According to DFT (PBEsol), AuCsSe (space group No. 63) (biaxially strained by +2.25% in the (001) plane) has a m_e* of 0.36 mₑ.
According to DFT (PBEsol), ZnSiO3 (space group Imm2) has a m_e* of 0.33 mₑ.
According to DFT (PBE), Mg₂GeSiO₆ (space group No. 146) has a m_e* of 0.39 mₑ.
According to DFT (PBE), TiSnPb₂O₆ (space group No. 99) has a m_e* of 0.54 mₑ.
According to DFT (PBE), InScN₂ (space group No. 166) has a m_e* of 0.72 mₑ.
At the SCAN level, cubic lead titanate (space group No. 221) (remark: doubtful) shows a m_e* of 0.73 mₑ.
According to DFT (r2SCAN), Zn₈S₅Se₃ (space group No. 156) (uniaxially strained by -2% along [11̄00]) has a m_e* of 0.17 mₑ.
According to PBEsol+D3, Li₅ClBr₄ (space group No. 139) has a m_e* of 0.32 mₑ.
At the DFT (PBEsol) level, Ca₆P₃Br₂Cl (space group No. 157) shows a m_e* of 0.76 mₑ.
At the PW91 level, BaNCTeCl (space group No. 11) (biaxially strained by +2.4% in the (100) plane) shows a m_e* of 1.59 mₑ.
According to PW91, zirconium silicate (ZrSiO₄) (space group No. 141) (biaxially strained by +3% in the (100) plane) (remark: doubtful) has a m_e* of 2.98 mₑ.
At the DFT (PBE) level, W₂S₃Te (space group No. 26) (remark: doubtful) shows a m_e* of 0.54 mₑ.
According to PBE+D3(BJ), zirconium tetrachloride (ZrCl₄) (space group No. 13) (under 6 GPa) has a m_e* of 1.21 mₑ.
According to DFT-LDA, ZrSi₅C₆ (space group No. 156) has a m_e* of 0.31 mₑ.
According to r2SCAN+rVV10, SiBr4 (space group P21/c) (-0.75% uniaxial strain along [001]) has a m_e* of 0.68 mₑ.
According to PBE+D3(BJ), Al₂PAs (space group No. 160) (uniaxially strained by -1.5% along [0001]) has a m_e* of 0.33 mₑ.
Experimentally, unstrained GaN (wurtzite, P63mc) has an electron mass of 0.2 m_e. According to GLLB-SC, wurtzite GaN (space group P63mc) (+3% biaxial strain in the (0001) plane) has a m_e* of 0.17 mₑ.
At the DFT (PBEsol) level, NbTaLi₂O₆ (space group No. 146) (under biaxial strain of +2.25% in the (112̄0) plane, other dimensions fixed) shows a m_e* of 1.03 mₑ.
At the DFT (PBEsol) level, ScAlO3 (space group C2/m) (+4.5% biaxial strain in the (001) plane) shows a m_e* of 0.48 mₑ.
According to GLLB-SC, AlGaP₂ (space group No. 160) (uniaxially strained by +1.5% along [11̄00]) has a m_e* of 0.32 mₑ.
At the optB88-vdW level, tungsten dioxide (WO₂) (space group No. 194) shows a m_e* of 0.56 mₑ.
At the DFT (PBE) level, YScTa2O8 (space group P2) (remark: doubtful) shows a m_e* of 1.81 mₑ.
According to DFT (PBEsol), Zn₃CdSe₄ (space group No. 160) has a m_e* of 0.09 mₑ.
According to GLLB-SC, a sheet of WMoO6 (-1% biaxial strain in its plane) has a m_e* of 0.53 mₑ.
According to DFT (PBEsol), Zn₃HgSe₄ (space group No. 8) has a m_e* of 0.06 mₑ.
According to rev-vdW-DF2, SnGeSe₂ (space group No. 26) (remark: doubtful: the k-points may have missed a band edge, or a crossing of bands) has a m_e* of 0.24 mₑ.
At the DFT (PBE) level, tetragonal sodium niobate (space group No. 127) (remark: doubtful) shows a m_e* of 0.42 mₑ.
At the DFT (r2SCAN) level, a nanosheet of W₂SSe₃ shows a m_e* of 0.33 mₑ.
According to PBE+D3, AlInN₂ (space group No. 160) (uniaxially strained by +1.6% along [0001]) has a m_e* of 0.10 mₑ.
According to mBJ, Zn₆K₂O₇ (space group No. 136) has a m_e* of 0.40 mₑ.
At the PBEsol+D3 level, ZnPbI₄ (space group No. 156) (same cell size and shape as PbCdI₄) shows a m_e* of 0.48 mₑ.
At the PBE+D3(BJ) level, HfPtS2Se2 (space group P2/m) (remark: doubtful: the gap is so narrow that the bands may be inverted) shows a m_e* of 0.26 mₑ.